First-principles data

According to DFT-r2SCAN, LiCaGaAs2 (P3m1) (-3.6% biaxial strain in the (0001) plane) has a computed bandgap of 0.23 eV.

At the PET-OMAD-S+D3(BJ) (machine-learned potential) level, TiPb$_2$S$_6$ (P$\bar{3}$m1) (+1.5% biaxial strain parallel to (0001)) shows a volume of 20.6 A^3/atom.

At the DFT-PBE level, caesium silver indium chloride double perovskite (Fm$\bar{3}$m) (under 1 GPa pressure) shows a frequency of the lowest Γ-point optical mode (negative values denote imaginary frequencies) of 32.49 cm^-1 and a birefringence n$_∥$ − n$_⊥$ relative to the optic axis of 0.000.

According to DFT-PBE, WC (P63mc) (on the lattice of WN) (remark: doubtful) has an electronic density of states near the Fermi level (within about 0.2 eV) of 0.229 states/eV per atom.

In the lab, LaBi3 (Pm-3m) shows a = 4.99 Å. According to DFT-PBEsol, LaBi3 (Pm-3m) has a mass density of 10.55 g cm⁻³, an average distance from each atom to its closest neighbor of 3.493 Å, an a-axis length of 4.939 Å and an average distance from the Bi site to its 12 nearest neighbors of 3.493 Å.

At the DFT-PBEsol level, InAl$_2$P$_2$Sb (P3m1) shows a second-order elastic constant C$_{13}$ of 36.42 GPa, a second-order elastic constant C$_{33}$ of 129.6 GPa, a second-order elastic constant C$_{44}$ of 28.92 GPa, a polycrystalline Poisson's ratio ν (Hill average) of 0.282, a H$_V$ (empirical estimate) of 5.107 GPa and a longitudinal sound velocity v$_l$ (polycrystalline) of 5.321 km s⁻¹.

Experiment gives Re (P63/mmc) a volume of 14.71 Å³/atom (diffraction). According to PET-OMat-S (machine-learned potential), hcp rhenium has a volume of 15.0 A^3/atom.

At the PET-OMAD-S (machine-learned potential) level, CuIn$_3$As$_2$Se$_2$ (P$\bar{4}$m2) shows a volume of 26.1 A^3/atom.

According to PET-OMat-S (machine-learned potential), MnGeSb$_2$TeSe$_4$ (Cm) has a formation energy from the elements of -0.20 eV/atom.

At the LDA+SOC level, hcp copper shows an electronic density of states near the Fermi level (within about 0.2 eV) of 0.336 states/eV per atom and a mean carrier speed at the Fermi energy of 9.521 10⁵ m/s.

At the SevenNet-l3i5 (machine-learned potential) level, PdFeGaAl (P4mm) shows a formation energy from the elements of -0.52 eV/atom.

According to DFT-PBEsol, a nanosheet of AgGaSSe (cell parameters taken from InGaSSe) has an average distance from each atom to its closest neighbor of 2.392 Å, a vertical distance between the top and bottom atoms of 4.385 Å and an average distance from the Ag site to its 4 nearest neighbors of 2.351 Å.

According to DFT-PBEsol, RuNiGaAl (P4mm) (ε$_{biax}$ = -3% in the (001) plane, all other strains zero) has an average distance from each atom to its closest neighbor of 2.474 Å, a minimum distance from Ni to its nearest neighbors of 2.459 Å and a longest Ni–X distance (X = first-shell neighbor) of 2.897 Å.

At the DFT-HSE06 level, Sr$_3$AsSb (Pm$\bar{3}$m) (under 1 GPa pressure) shows a computed bandgap of 0.87 eV.

At the SevenNet-l3i5 (machine-learned potential) level, ordered In$_{0.5}$Ga$_{0.5}$As$_{0.75}$Sb$_{0.25}$ (R3m) (uniaxially strained by -1.5% along [0001]) shows a volume of 28.2 A^3/atom.

At the DFT (LDA) level, chalcopyrite magnesium silicon arsenide shows a volume of 22.9 A^3/atom.